DFT results

1. Si in P-1: GFN1-xTB (tight binding) calculated widest gap near the Fermi level 0.429 eV, calculated gap between filled and empty levels 0.429 eV [measured: Si (phase not stated): band gap 1.12 eV (indirect, intrinsic)]
2. Mg4GeSiO8 in #156, neutral vacancy on the O sublattice (site 4 of 4), 28-atom cell: HSE06@PBE calculated widest gap near the Fermi level 4.164 eV, calculated gap between filled and empty levels 4.164 eV
3. Zr3GeO8 in I-42m: LDA calculated widest gap near the Fermi level 3.947 eV, calculated gap between filled and empty levels 3.947 eV
4. Cs2MnTe2 in #15: r2SCAN0 calculated widest gap near the Fermi level 4.003 eV, calculated gap between filled and empty levels 4.003 eV, largest spin moment on one atom 4.503 μB
5. GeSi7 in #25, Sn substitutional on Ge, 1 in 4: GFN1-xTB (tight binding) calculated widest gap near the Fermi level 0.244 eV, calculated gap between filled and empty levels 0.244 eV
6. GeAs5Te9 in Cm, far pair: rVV10 calculated widest gap near the Fermi level 0.207 eV, calculated gap between filled and empty levels 0.000 eV
7. MgHgZnTe3 in #156, neutral Te-on-Zn antisite defect, 24-atom cell: HSE06@PBE calculated widest gap near the Fermi level 0.921 eV, calculated gap between filled and empty levels 0.921 eV
8. O3-NaRhO2 in R-3m, Mg substituting for Na, under -3% of biaxial strain in the (0001) plane, 14.3% Mg: PW91 calculated widest gap near the Fermi level 1.011 eV, calculated gap between filled and empty levels 0.000 eV [measured: undoped NaRhO2 (R-3m): band gap 1.8 eV (298 K, UV-vis diffuse reflectance)]
9. NaScSe2O6 in #62, Y substitutional on Sc, 1 in 4: HSE06 calculated widest gap near the Fermi level 5.386 eV, calculated gap between filled and empty levels 5.386 eV [measured: undoped NaScSe2O6 (Pnma): optical gap 5.5 eV (298 K, UV-vis diffuse reflectance)]
10. hexagonal Na3Sb in P63/mmc, Cd substituting for Na (9-fold site), 1 in 18: PBEsol calculated widest gap near the Fermi level 0.245 eV, calculated gap between filled and empty levels 0.000 eV [measured: Na3Sb (hexagonal, Na3As type, P63/mmc): band gap 1.1 eV (n-type)]
11. alpha-quartz silicon dioxide, neutral vacancy on the O sublattice, 27-atom cell: PBE+D4 calculated widest gap near the Fermi level 5.662 eV, calculated gap between filled and empty levels 5.662 eV [measured: undoped SiO2 (quartz, P3121): band gap 9.0 eV (approximate)]
12. Ti2Pt2SiGe in #115: HSE06 calculated widest gap near the Fermi level 1.641 eV, calculated gap between filled and empty levels 1.641 eV
13. HfZrS3Se in P3m1, neutral S interstitial, 24-atom cell: HSE06 calculated widest gap near the Fermi level 1.162 eV, calculated gap between filled and empty levels 1.162 eV
14. Al2CS in #160, neutral interstitial O atom, 28-atom cell: LDA calculated widest gap near the Fermi level 0.827 eV, calculated gap between filled and empty levels 0.827 eV
15. Sn4S5Se3 in #6: PBEsol+D3(BJ) calculated widest gap near the Fermi level 0.426 eV, calculated gap between filled and empty levels 0.426 eV [measured: SnS1.25Se0.75 (alloy, P-3m1): optical gap 1.71 eV (300 K, piezoreflectance)]
16. Sr4Se3S in #221, neutral vacancy on the S sublattice, 32-atom cell: PBE0@PBE calculated widest gap near the Fermi level 2.526 eV, calculated gap between filled and empty levels 1.221 eV
17. Mo3SSe4Te in #8: HSE06 calculated widest gap near the Fermi level 1.218 eV, calculated gap between filled and empty levels 1.218 eV
18. Al5PAs4 in R3m: HSEsol calculated widest gap near the Fermi level 2.029 eV, calculated gap between filled and empty levels 2.029 eV
19. BiSbSeTe2, neutral Bi-on-Se antisite defect in a sheet, 20-atom cell: PBE (remark: doubtful: the moment doesn't fit the electron count, so bands are partly filled on this k-mesh) calculated widest gap near the Fermi level 0.334 eV, calculated gap between filled and empty levels 0.000 eV
20. InAlPSb in #156, Mg substitutional on Al, 1 in 9: mBJ calculated widest gap near the Fermi level 0.663 eV, calculated gap between filled and empty levels 0.000 eV
21. Cs2AgBiF6 in #225, In substitutional on Ag, 1 in 4: PBE0 calculated widest gap near the Fermi level 3.570 eV, calculated gap between filled and empty levels 3.570 eV
22. rhombohedral potassium niobium oxide in #160, Ta substitutional on Nb, 1 in 7: PBE0@PBE calculated widest gap near the Fermi level 4.912 eV, calculated gap between filled and empty levels 4.912 eV
23. Al4P3As in I-42m, under -0.5% of biaxial strain in the (001) plane: HSE06@PBE calculated widest gap near the Fermi level 2.119 eV, calculated gap between filled and empty levels 2.119 eV
24. CdZn5S6 in #156: PBEsol calculated widest gap near the Fermi level 1.555 eV, calculated gap between filled and empty levels 1.555 eV